Within r²SCAN, CdCu2SnTe4 (space group I-4, #82) is found to have a net magnetic moment of 0.00 μB/atom.
Ag2Li6Sn (space group R-3m, #166) was studied in PBEsol, where its net magnetic moment equals 0.00 μB/atom.
CaNiSn3 (space group Cmmm) was studied in r²SCAN, where its net magnetic moment equals 0.00 μB/atom.
Ge5La3 (space group Fdd2, #43) was studied in r²SCAN, where its net magnetic moment equals 0.00 μB/atom.
WC-type NNb was studied in PBEsol, where its net magnetic moment equals 0.00 μB/atom.
KZn(HPO4)(H2PO4)·H2O (space group P-1, #2) was studied in r2SCAN+rVV10, where its net magnetic moment equals 0.00 μB/atom.
Within r2SCAN+rVV10, YAuSn (space group P63mc) is found to have a net magnetic moment of 0.00 μB/atom.
Within r²SCAN, Fe7GaAl4 (space group P4/mmm) is found to have a net magnetic moment of 0.59 μB/atom.
Within r²SCAN, O32RuSn3Zr12 (space group R3m, #160) is found to have a net magnetic moment of 0.00 μB/atom.
Cu9GdMg2 (space group P63/mmc, #194) was studied in r²SCAN (remark: the magnetic order is undecided), where its net magnetic moment equals 0.00 μB/atom. In experiments on it, the saturation moment per atom is 0.5833 μB (single crystal, in a saturating field, magnetisation isotherm).
As23Cd12Rh (space group P1, #1) was studied in r2SCAN+rVV10, where its net magnetic moment equals 0.00 μB/atom.
Within r²SCAN, Pt7Sc3Si4 (space group C2/m, #12) is found to have a net magnetic moment of 0.00 μB/atom.
Within r²SCAN, CoIn2 (space group Fddd, #70) (remark: the magnetic order is undecided) is found to have a net magnetic moment of 0.00 μB/atom.
Within r²SCAN, Ga7AlP8 (space group F-43m) is found to have a net magnetic moment of 0.00 μB/atom.
BeBiHf (space group Cmcm, #63) was studied in r2SCAN+rVV10, where its net magnetic moment equals 0.00 μB/atom.
CoN48W23 (space group C2, #5) was studied in r²SCAN (remark: the magnetic order is undecided), where its net magnetic moment equals 0.01 μB/atom.